According to rVV10, Hf₂SnPtS₈ (space group P3m1) has a hole mass (harmonic mean over directions) of 1.581 m_e, a shear modulus (Hill average) of 25.64 GPa, a Young's modulus (Hill average) of 63.92 GPa, an elastic constant C11 of 143.0 GPa and an elastic constant C12 of 34.28 GPa.

At the PET-OMat-S+D3(BJ) (machine-learned potential) level, BeO (space group P6₃/m) (at 4.5 GPa) shows a mean lattice thermal conductivity at 300 K of 102.5 W/(m K), a lattice thermal conductivity across the c axis at 300 K of 66.52 W/(m K), a lattice thermal conductivity along the c axis at 300 K of 174.3 W/(m K) and a mean lattice thermal conductivity at 300 K with a single isotope of each element of 102.8 W/(m K). Experiment gives BeO (P63mc) at ambient pressure a thermal conductivity of 272 W/(m K) (ceramic, 300 K, 2% porosity) and a thermal conductivity of 220 W/(m K). Experiment gives BeO (bromellite, P63mc) at ambient pressure a thermal conductivity of 370 W/(m K) (in the basal plane).

At the HSE12 level, Zr₂Fe₂Al (space group Immm) shows a calculated band gap of 0.0 eV.

According to r²SCAN+D3(BJ), ZnTe (space group P3m1) has a mean electronic relative permittivity of 7.753 and a long-wavelength refractive index (mean over directions) of 2.784. Measurements on ZnTe (F-43m) find an electronic permittivity of 7.28. Measurements on ZnTe (cubic, F-43m) find a refractive index of 2.99 (at 633 nm).